DFT results

Q: What does PBEsol give for a (10-10)-oriented film of AlAs (about 14 Å thick, with N for the outermost As)?
A: The IP is 4.82 eV.

Q: What does r2SCAN+D3(BJ) give for a 2D slab of BiSbSTe2 (R3m) (2 layers) (remark: doubtful)?
A: The IP is 6.05 eV.

Q: What does PBEsol give for the (110) surface of chalcopyrite CuInSe2 (I-42d) (8.2 Å film)?
A: The IP is 5.05 eV.
When CuInSe2 (I-42d) is measured, the ionisation energy is 5.65 eV (single crystal, (011) face, photoelectron spectroscopy).

Task: estimate the PBE result for the 2H-AuAlO2(10-10) surface (12.7 Å film).
Answer: IP 4.89 eV

Task: estimate the vdW-DF-cx result for a 2D slab of Sb2Te3 (R-3m) (3 layers).
Answer: IP 4.61 eV

Task: estimate the HSE06 result for a 2D slab of HfSnS2Se2 (Pm) (1 layer) (remark: doubtful).
Answer: IP 6.24 eV

Task: estimate the PBEsol result for a (010)-oriented film of GaAl2N3 (about 14 Å thick ({110} on the underlying cubic axes), with Sc for the outermost Al).
Answer: IP 3.41 eV

Task: estimate the vdW-DF result for the Na3LiS4(11-20) surface (P-6m2) (10.8 Å film).
Answer: IP 4.11 eV

Task: estimate the r2SCAN+D3(BJ) result for the I_S defect (site 3 of 4) in a sheet of Mo3S4Se2 (1 in 12) (remark: doubtful).
Answer: IP 4.28 eV

Q: What does HSE06 give for the InGaS3(110) surface (C2/m) (11.0 Å film)?
A: The IP is 6.17 eV.

Q: What does rev-vdW-DF2 give for a 2D slab of SnGe3Se4 (P21/m) (2 layers)?
A: The IP is 4.83 eV.

Task: estimate the PBE result for the GaAlPSb(11-20) surface (P3m1) (8.2 Å film).
Answer: IP 4.91 eV

Task: estimate the LDA result for the 2H-SiGe(11-20) surface (11.9 Å film, hydrogen-capped).
Answer: IP 4.58 eV

Task: estimate the PBE+D3(BJ) result for a sheet of HfTiS6 (Pm) (1 layer) (remark: doubtful).
Answer: IP 5.78 eV

Task: estimate the HSE06 result for a 2D slab of GeSb2SeTe3 (R3m) (2 layers) (remark: doubtful: the k-points may have missed a band edge, or a crossing of bands).
Answer: IP 5.37 eV

Task: estimate the HSE06@PBE result for the Li3Al2GaO6(010) surface (C2/m) (8.5 Å film).
Answer: IP 7.36 eV

Q: What does PBEsol give for the fluorite-type SrCl2(111) surface (Fm-3m) (4.0 Å film)?
A: The IP is 7.21 eV.

Task: estimate the PBEsol result for the LuCuS2(11-20) surface (P3m1) (7.6 Å film).
Answer: IP 4.72 eV

Task: estimate the PBE+D3(BJ) result for a 2D slab of MoSeTe (Cm) (2 layers) (remark: doubtful).
Answer: IP 4.16 eV

Task: estimate the r²SCAN result for the tetragonal HfO2(100) surface (3.6 Å film).
Answer: IP 6.37 eV

Task: estimate the r²SCAN result for the MgHgSe2(11-20) surface (R3m) (8.6 Å film).
Answer: IP 6.08 eV

Q: What does r²SCAN give for the (110) surface of Ba2YTaO6 (Fm-3m) (11.9 Å film)?
A: The IP is 5.39 eV.

Task: estimate the LDA result for a 2D slab of rhombohedral BN (2 layers) (remark: doubtful).
Answer: IP 5.99 eV

Q: What does HSE06@PBE give for a sheet of Mo2S3Se (Pmn21) (2 layers) (remark: doubtful)?
A: The IP is 5.87 eV.